{"formula": "ordered Hf0.5Ti0.5CoCuAl", "sg": "P-4m2, tetragonal", "case": "neutral Al-on-Cu antisite (Al_{Cu}), simulation box of 32 atoms", "xc": "rev-vdW-DF2", "electronic DOS in a window of about ±0.4 eV centered on the Fermi energy [states/eV per atom]": 0.672}
{"formula": "Cu2CoSiO5", "sg": "C2/m", "xc": "GGA-PBEsol", "remark": "doubtful", "average volume per atom [Å3/atom]": 11.1}
{"formula": "Sr3ScCrO6", "sg": "R-3c, rhombohedral", "case": "P atom occupying an O lattice site (P_{O}), 1 of 24 replaced", "xc": "GGA-PBEsol", "remark": "not the ground state", "calculated widest DOS gap near the Fermi level E_F [eV]": 0.843, "calculated occupied-unoccupied gap [eV]": 0.000}
{"formula": "(001) Ag3In2Sn2 surface", "sg": "C2/m, monoclinic", "case": "9.6-Å-thick slab", "xc": "r²SCAN", "mean distance to the closest neighbouring atom [Å]": 2.807, "extent of the slab's atomic coordinates along the surface normal [Å]": 7.736, "shortest nearest-neighbor distance [Å]": 2.750}
{"formula": "Rb2SrCdAs2", "sg": "P-4m2", "case": "Ga substituting for Cd, 1 in 4", "xc": "HSE06", "remark": "doubtful: it includes the strain energy of another functional's geometry", "energy of substitution [eV]": 0.86}
{"formula": "MgNi2Sb", "sg": "Fm-3m", "xc": "r2SCAN+rVV10", "electronic DOS in a window of about ±0.4 eV centered on the Fermi energy [states/eV per atom]": 0.437}
{"formula": "Mn2Pt9Sn", "sg": "P4/mmm, tetragonal", "case": "neutral Pt monovacancy (V_{Pt}) (site 4 of 4), 24-site supercell, all Δμ = 0 relative to the elemental phases", "xc": "LDA", "remark": "doubtful: it includes the strain energy of another functional's geometry", "energy of formation [eV]": 1.48}
{"formula": "Fe5Co2Ni", "sg": "Pm, monoclinic", "xc": "r2SCAN+rVV10", "electronic DOS in a window of about ±0.4 eV centered on the Fermi energy [states/eV per atom]": 0.600, "spin polarization near E_F [%]": -55.67, "maximum atom-resolved spin moment [μ_B]": 2.907}
{"formula": "SrBiBS4", "sg": "P-1, triclinic", "case": "neutral S-on-Bi antisite (S_{Bi}), 28-site supercell, all Δμ = 0 relative to the elemental phases", "xc": "HSE06", "remark": "doubtful: it includes the strain energy of another functional's geometry", "energy of formation [eV]": 2.15}
{"formula": "SnSSe", "case": "neutral Sn vacancy (next to 4 S and 2 Se) in a sheet, 24-atom cell, from the pure elements", "xc": "LDA", "energy of formation [eV]": 3.94}
{"formula": "TiMnO4", "sg": "I-4m2, tetragonal", "case": "Fe atom occupying a Mn lattice site (Fe_{Mn}), 1 of 5 replaced", "xc": "mBEEF", "total spin magnetic moment of the cell [μ_B]": 16, "maximum atom-resolved spin moment [μ_B]": 3.292}
{"formula": "Ba2IrNiZn6", "sg": "R-3m", "case": "(10-10) surface, 7.6 Å film", "xc": "r²SCAN", "surface energy γ [J m⁻²]": 0.96}
{"formula": "Pd3Zn2O8", "sg": "C2/m, monoclinic", "xc": "r²SCAN", "formation energy from the elements [eV atom⁻¹]": -0.83}
{"formula": "CsIO3", "sg": "R3m", "case": "under -1.6% of biaxial strain in the (0001) plane", "xc": "PBEsol+D3", "calculated widest DOS gap near the Fermi level E_F [eV]": 2.514, "calculated occupied-unoccupied gap [eV]": 2.514, "experimental value": "unstrained CsIO3 (R3m): band gap 4.2 eV (powder)"}
{"formula": "InGa3TeSe3", "sg": "Cm", "xc": "SCAN+rVV10", "electron effective mass [m0]": 0.14}
{"formula": "ordered Hf0.5Zr0.5NbN2", "sg": "P3m1, trigonal", "case": "W atom occupying a Nb lattice site (W_{Nb}) (site 1 of 2), 1 of 8 replaced", "xc": "mBEEF", "remark": "doubtful: it includes the strain energy of another functional's geometry", "energy of substitution [eV]": 2.42}